Computed values

Formula, Space group, System, Functional, Remark, Result, experimental value
GaAlAs2, P3m1, -, PBEsol+D3(BJ), -, calculated minimum direct band gap 0.836 eV, -
rock-salt YS, Fm-3m, -, DFT (r2SCAN), -, electron-phonon coupling strength λ 0.749; electron mean free path at 300 K 4.045 nm, -
B2 TiAl, Pm-3m, -, WC, -, volume per atom 15.8 Å3/atom, -
ordered Cs0.75Na0.25F, #221, -, DFT (PBE), -, bulk modulus 23 GPa, -
hafnium vanadium niobium nitride HfVNb2N4, #187, -, DFT (r2SCAN), -, electronic DOS in a window of about ±0.2 eV centered on the Fermi energy 0.235 states/eV per atom; G_H 186.6 GPa; isotropic Young's modulus in the Voigt–Reuss–Hill (VRH) scheme 466.5 GPa; C11 580.8 GPa; C12 180.7 GPa; C13 155.8 GPa, -
cubic Mg2Si, -, -, DFT (PBEsol), -, lattice parameter along the a axis 6.323 Å; ρ 2.015 g/cc; mean distance to the closest neighbouring atom 2.738 Å; minimum first-shell coordination distance d_min of Mg 2.738 Å; largest Mg–ligand distance in the first coordination shell 2.738 Å, "a = 6.39 Å (fluorite, X-ray powder diffraction), density 1.99 g/cm³ (antifluorite)"
antifluorite Rb2S, -, +0.8% biaxial strain in the (001) plane, MS2, -, "strain energy per atom 0.223 meV/atom; average in-plane normal stress (+ tensile, − compressive) 0.271 GPa", -
vacancy-ordered double perovskite Rb2ZrCl6, Fm-3m, -, DFT (r2SCAN), -, ρ 2.979 g/cc; mean distance to the closest neighbouring atom 2.723 Å; lattice parameter along the a axis 10.19 Å; mean bond length between the Zr site and its 6 nearest neighbours 2.471 Å, "density 2.94 g/cm³ (298 K), a = 10.2 Å (K2PtCl6 type (J1_1))"
Mo2AsN, #187, -, PBEsol+SOC, -, calculated energy gap 0.00 eV, -
Mg2HgSeTe2, #119, -, DFT (PBEsol), doubtful, static ε_r 12.0, -
AuCuAl, F-43m, -, DFT (r2SCAN), -, volume per atom 16.5 Å3/atom, -
cubic perovskite LiBaF3, -, +3% uniaxial strain along [001], DFT (PBEsol), -, calculated energy gap 6.38 eV, "unstrained LiBaF3 (Pm-3m): optical gap 10.08 eV (single crystal, VUV absorption edge)"
O3-NaRhO2, #166, +3% biaxial strain in the (0001) plane, HSE06@PBE, -, calculated minimum direct band gap 3.185 eV, "unstrained NaRhO2 (R-3m): band gap 1.8 eV (298 K, UV-vis diffuse reflectance)"
SiC, #156, -1% uniaxial strain along [1-100], GFN1-xTB (tight binding), -, strain energy per atom 1.212 meV/atom; uniaxial stress σ (positive in tension) -3.369 GPa, -
RuCuNb2, P4/mmm, -, r2SCAN+SOC, -, calculated energy gap 0.00 eV, -
BeSSe4, #82, -, hybrid DFT (HSE06), -, calculated energy gap 0.00 eV, -